Formula	Space group	System	measured	Functional	Remark	Result
Ti4H5	P-42m	neutral hydrogen-site vacancy (site 1 of 3), supercell size: 36 atoms, chemical potential limit: H-rich	-	MACE-MPA-0 (machine-learned potential)	-	E_form 1.03 eV
YLuV2O8	I-4m2	-	-	DFT (PBE)	-	average volume per atom 13.3 A^3/atom
w-BN	P63mc	(10-10) surface, 15.5 Å film	BN (hexagonal (layered), P63/mmc): smallest direct gap = 6.42 eV (film, 300 K, photocurrent excitation spectroscopy)	HSE06@PBE	-	computed smallest valence-to-conduction band gap at the same k-point 6.229 eV
Ni2TlS2(100) surface	I4/mmm	3.7-Å-thick slab	bulk Ni2TlS2 (I4/mmm): band gap = 0 eV (a metal, no gap)	DFT (LDA)	-	computed E_gap 0.00 eV
4H-silicon carbide	P63mc	-	formation enthalpy = -66.6 kJ/mol (4H)	DFT (r2SCAN)	-	ΔHf -0.36 eV per atom
scandium niobate(100) surface	Pmn21	10.2-Å-thick slab	ScNbO4 (P2/c): optical gap = 4.8 eV (from a fit with excitons, not a Tauc plot, at room temperature, by diffuse reflectance, on a powder)	DFT (PBE)	-	computed E_gap 2.55 eV
ordered Ba0.75Ca0.25ZrO3	P-42m	-	-	DFT (PBEsol)	-	ΔHf -3.36 eV per atom
MgGeO3	C2/m	-	-	DFT (PBEsol)	-	average electron effective mass 0.34 m0
ordered Sn0.125Si0.875	R3	substitutional gallium impurity at the tin site, 1 of 4 replaced	-	DFT (LDA)	doubtful: it includes the strain energy of another functional's geometry	substitution energy E_sub -0.21 eV
PtCu2(100) surface	I4/mmm	5.5-Å-thick slab	-	DFT (PBE)	-	mean density of states in a window of roughly ±0.2 eV centred on EF 0.621 states/eV per atom
TiNbSi2(100) surface	Immm	3.6-Å-thick slab	-	PW91	-	mean density of states in a window of roughly ±0.2 eV centred on EF 1.142 states/eV per atom
ScAl2InN4	Cm	-	-	DFT (PBE)	-	calculated density 5.333 g/cm3; avg. NN distance rNN 2.100 Å; unit-cell parameter a 10.19 Å; unit cell dimension b 3.084 Å; c 5.431 Å; angle between the a and c axes of the conventional cell 99.96 °